Calculated properties

At the HSE06+D3 level, N (space group P63/mmc) (-2% biaxial strain in the (0001) plane) shows a theoretical energy band gap of 9.19 eV. Experiment gives N2 (Pa-3) an optical gap of 8.5 eV (film, 6 K, VUV absorption).
At the HSE06 hybrid DFT level, Cs2ScI5 (space group P4/mmm) (+1.5% uniaxial strain along [001], other dimensions held) shows a theoretical energy band gap of 3.08 eV.
According to r2SCAN meta-GGA, the scandium indium aluminum nitride ScIn2Al2N5 (space group #160) (on the lattice of ScIn2Ga2N5) has a theoretical energy band gap of 1.13 eV.
According to DFT (PBEsol), Hf4CrN4 (space group I4/m) (on the lattice of Hf4TiN4) has a theoretical energy band gap of 0.00 eV.
At the rVV10 level, C28H16N2 (space group #15) shows a theoretical energy band gap of 1.44 eV.
According to optB88-vdW, C16H4F6P2Se2 (space group #2) (at 6 GPa) has a theoretical energy band gap of 0.90 eV.
At the HSE06 hybrid DFT level, the strontium calcium lead telluride SrCaPb2Te4 (space group #65) shows a theoretical energy band gap of 1.51 eV.
According to vdW-DF-cx, Ni2Au3CuSn6 intermetallic (space group #163) has a theoretical energy band gap of 0.00 eV.
According to r²SCAN+rVV10, SnSi3O6 (space group #146) (R3 order with 50% unlike pairs) has a theoretical energy band gap of 1.11 eV.
At the r2SCAN meta-GGA level, NbAu3S2Se2 (space group #35) shows a theoretical energy band gap of 0.67 eV.
According to r2SCAN meta-GGA, PbHgCu2Se2Te2 (space group #5) (-3% uniaxial strain along [001], other dimensions held) has a theoretical energy band gap of 0.00 eV.
At the MS-PBEl level, LiRu3C (space group Pm-3m) shows a theoretical energy band gap of 0.00 eV.